First-principles data

PbSSeSr [P4/mmm] by r²SCAN+rVV10 -> formation energy -1.56 eV/atom
Ti4Co7Ge [P-3m1], (01-11) surface by DFT (r2SCAN) -> WF 3.94 eV
TlAuS2 [Pmna] by DFT (r2SCAN) -> shear modulus of elasticity 12 GPa, E-modulus 31 GPa
BiCdLi [F-43m] by r²SCAN+rVV10 -> atomic volume 26.4 A^3/atom
GaNa3O4 [P-1] by DFT (r2SCAN) -> volumetric mass density 3.10 g cm⁻³, cohesive energy Ec 3.69 eV/atom
boron phosphide [R3m] by hybrid DFT (HSE06) -> formation energy -0.49 eV/atom; vs measured: BP (phase not stated): formation enthalpy -27.6 kcal/mol, or -0.598 eV/atom (298 K, crystalline, fluorine bomb calorimetry)
Ca9(HTe)(OH)17 [Cm] by r²SCAN+rVV10 -> atomic volume 11.8 A^3/atom
Sc5Zr11HgB30Bi [P3m1] by DFT (r2SCAN) -> formation energy -0.97 eV/atom
AlCdNaP2(001) surface [P2/m] by DFT (r2SCAN) -> E_vac − E_VBM 2.45 eV
MnFe3Co4 [R-3m] by DFT (r2SCAN) -> rms electron velocity at the Fermi level 4.50 10⁵ m/s, ωp (E ∥ a) 5.87 eV, plasma frequency along the b axis 5.87 eV, ωp,c 5.94 eV
KPt5 [P6/mmm] by DFT (r2SCAN) -> formation energy -0.13 eV/atom
Al7Ru5Zn [P-1] by DFT (r2SCAN) -> shear modulus of elasticity 86 GPa, E-modulus 224 GPa
chalcopyrite copper gallium sulfide(111) surface [I-42d] by DFT (r2SCAN) (remark: may be polar) -> surface energy γ 0.74 J/m^2
indium(I) bromide [Cmcm] by HSE06+D3 -> calculated energy gap 1.23 eV; vs measured: band gap 2.13 eV (an indirect exciton gap, at 2 K, by wavelength-modulated absorption, on a single crystal)
Na3AlO3 [C2/m] by DFT (r2SCAN) -> shear modulus of elasticity 26 GPa, E-modulus 69 GPa
Mn5Si16V3 [Fmmm] by DFT (r2SCAN) -> maximum local magnetic moment 1.41 μB, magnetization 0.08 T, magnitude of the spin polarization at the Fermi level 68 %, energy of the lowest non-ferromagnetic order relative to the ferromagnetic state 8.9 meV per magnetic atom
C11Cd8V16(001) surface [P2/m] by DFT (r2SCAN) -> WF 4.40 eV
Al2Ga4MnTa [P4/mmm] by DFT (r2SCAN) -> maximum local magnetic moment 3.10 μB, magnetization 0.00 T, magnitude of the spin polarization at the Fermi level 0.00 %, energy of the lowest non-ferromagnetic order relative to the ferromagnetic state -34 meV per magnetic atom
AgRu2O4 [Pnma] by DFT (r2SCAN) -> B0 197 GPa
γ-indium(III) selenide by HSE06+D3 -> atomic volume 27.6 A^3/atom; vs measured: volume 28.22 Å³/atom (diffraction)
La7O12Y [P3m1] by hybrid DFT (HSE06) -> atomic volume 16.0 A^3/atom
NaBa4B3N6 [Im-3m] by r²SCAN+rVV10 -> shear modulus of elasticity 33 GPa, E-modulus 85 GPa
N15Zr13 [C2/m] by a learned potential, on a structure that the potential relaxed and DFT didn't -> equilibrium volume V0 from ML force field relaxation only (no DFT relaxation) 12.78 A^3/atom, ΔEf with both energy and relaxation from an ML potential instead of DFT -1.706 eV/atom, MLIP energy above competing phases (MLIP-relaxed structure, no DFT relaxation) 98 meV per atom
NaScSrZn6Zr(0001) surface [R3m] by r²SCAN+rVV10 -> surface energy γ 0.26 J/m^2
SSe2TeW2 [P3m1] by hybrid DFT (HSE06) -> calculated energy gap 1.14 eV
CoNbO4 [I4_1md] by DFT (r2SCAN) -> volumetric mass density 5.85 g cm⁻³, energy relative to the most stable decomposition products 68 meV per atom, cohesive energy Ec 5.92 eV/atom
NaCa5Nb6O19 [P21] by DFT (r2SCAN) -> atomic volume 12.8 A^3/atom
Re3As7 [Im-3m] by r²SCAN+rVV10 -> formation energy -0.11 eV/atom; vs measured: formation enthalpy -95.395 kJ/mol, or -0.09887 eV/atom (single crystal, 298.15 K)
Li2SrCu2N2 [P4/mbm] by DFT (r2SCAN) -> magnetic moment per atom 0.00 μB per atom
CdNi [Cmcm] by DFT (r2SCAN) -> formation energy 0.12 eV/atom
Ag20Ge10OS20 [P-1], hydrogen interstitial defect (H_i) by the study of a defect in HSE06 (with r²SCAN's lattice and size correction) -> HSE06 ΔE_form(H_i, q = +1) at the top of the valence band with the chemical potential taken from H2 gas 0.37 eV
Zn2CoFe3O8 [R-3m] by r²SCAN+U -> shear modulus of elasticity 61 GPa, E-modulus 165 GPa